Simulation summary

At the PBE+D3(BJ) level, TaWS2Se2 [P-6m2] shows a formation energy of -0.84 eV/atom. At the DFT-r2SCAN level, Sn4PbGeS6 [C2/m] shows a formation energy of -0.40 eV/atom. According to DFT (LDA), Ag5NiSn2 [Pmm2] has a volume of 16.6 Å³/atom. According to DFT-r2SCAN, Ta2MoCN2 [P-6m2] has a calculated band gap of 0.00 eV. According to DFT-PBEsol, In4GaN5 [Imm2] has a density of 6.809 g/cm³, a mean distance to the nearest neighbour of 2.074 Å, a lattice constant a of 3.447 Å, a lattice constant b of 17.33 Å, a lattice constant c of 4.890 Å and a mean distance from the N site to its 4 nearest neighbours of 2.120 Å. According to DFT-PBEsol, AuCu3Ge4 [P2/m] has a lattice constant a of 5.037 Å, a lattice constant b of 3.900 Å, a lattice constant c of 6.572 Å, a density of 8.723 g/cm³, a mean distance to the nearest neighbour of 2.487 Å and a β of the conventional cell of 90.51 °. At the DFT (LDA) level, AgCuO4 [Imma] (+2% uniaxial strain along [010], other dimensions held) shows a density of states within about 0.4 eV of the Fermi level of 0.774 states/eV per atom and a largest spin moment on one atom of 0.012 μB. At the DFT-r2SCAN level, GaP (gallium monophosphide) (on the lattice of GaAs) shows a shear modulus (Hill average) of 48.79 GPa, a Young's modulus (Hill average) of 110.1 GPa, an elastic constant C11 of 99.97 GPa, an elastic constant C12 of 24.09 GPa and an elastic constant C44 of 57.74 GPa. In the lab, GaP (zincblende, F-43m) shows a C11 of 141.2 GPa (single crystal, 300 K, n-type, 1-8e16 cm-3). In the lab, unstrained GaP (F-43m) shows a shear modulus of 55.3 GPa (isotropic average of measured elastic constants), a Young's modulus of 139 GPa (polycrystal, 298 K) and a C44 of 70.5 GPa (single crystal, 298 K). In the lab, unstrained GaP (zinc blende, F-43m) shows a C12 of 65.2 GPa. According to DFT-PBEsol, InGaNSb [Pmc21] (+2% uniaxial strain along [001]) has a density of states within about 0.2 eV of the Fermi level of 0.132 states/eV per atom, an energy relative to the unstrained cell of 3.093 meV/atom and a uniaxial stress, positive in tension of 2.372 GPa. According to DFT (LDA), Sn4Si3C [Pm] has a density of states within about 0.2 eV of the Fermi level of 0.299 states/eV per atom. At the DFT-r2SCAN level, ordered Na1.5Li0.5ZnS2 [Imm2] (+1.6% uniaxial strain along [100]) shows a lattice constant a of 3.957 Å, a lattice constant b of 8.511 Å, a lattice constant c of 11.79 Å, a density of 2.800 g/cm³, a mean distance to the nearest neighbour of 2.481 Å and a shortest distance from Li to its first shell of neighbours of 2.311 Å. According to PET-MAD-S 1.6 (machine-learned potential), CdAg [Pm-3m] has a shear modulus (Hill average) of 15.04 GPa, a Young's modulus (Hill average) of 42.30 GPa, an elastic constant C11 of 76.93 GPa, an elastic constant C12 of 74.20 GPa, an elastic constant C44 of 43.81 GPa and a Poisson's ratio (Hill average) of 0.406. At the HSE06@PBE level, LuGaO3 [P6_3/mmc] shows a calculated band gap of 4.28 eV. According to DFT-PBE, Ba2SrZr3O9 [Cmmm] has a calculated smallest direct gap of 3.462 eV. According to DFT-PBE, Mg2ZnO3 [P-6m2] (+2.4% uniaxial strain along [1-100]) has a lattice constant a of 3.567 Å, a lattice constant c of 12.84 Å, a density of 3.874 g/cm³, a mean distance to the nearest neighbour of 2.040 Å, a shortest distance from Mg to its first shell of neighbours of 2.039 Å and a longest distance from Mg to its first shell of neighbours of 2.154 Å. At the DFT (LDA) level, ordered MgS0.5Te0.5 [R3m] shows a calculated smallest direct gap of 1.394 eV. According to PBE+U, a freestanding sheet of NiCl2 (nickelous chloride) (-1.2% biaxial strain in its plane) has an electron affinity of 4.52 eV. According to EAM (force field), Au2Cu [P-3m1] (-0.75% biaxial strain in the (0001) plane) has an energy relative to the unstrained cell of 1.352 meV/atom and a mean in-plane stress, positive in tension of -1.981 GPa. According to DFT-PBEsol, HfMoTi2O8 [C2/m] has a formation energy of -2.92 eV/atom. At the DFT-PBEsol level, a freestanding sheet of SnZnSSe shows a mean distance to the nearest neighbour of 2.400 Å, a height between the outermost atoms of 2.614 Å, a lattice constant a of 3.923 Å, a lattice constant b of 4.579 Å and a mean distance from the Zn site to its 3 nearest neighbours of 2.318 Å. According to DFT-PBEsol, Pb2Ag2CTe [P-6m2] has a density of states within about 0.2 eV of the Fermi level of 0.286 states/eV per atom. According to PET-OMat-S+D3(BJ) (machine-learned potential), ordered Ba0.5Sr0.5HfO3 [P4/mmm] (+1% biaxial strain in the (001) plane) has an energy relative to the unstrained cell of 3.336 meV/atom and a mean in-plane stress, positive in tension of 3.634 GPa. At the rev-vdW-DF2 level, Pb2AlTaO6 [P4/mmm] shows a hole mass (harmonic mean over directions) of 0.492 m_e. At the DFT-PBE level, a freestanding sheet of CdI2 (cadmium diiodide) shows an electron affinity of 3.92 eV.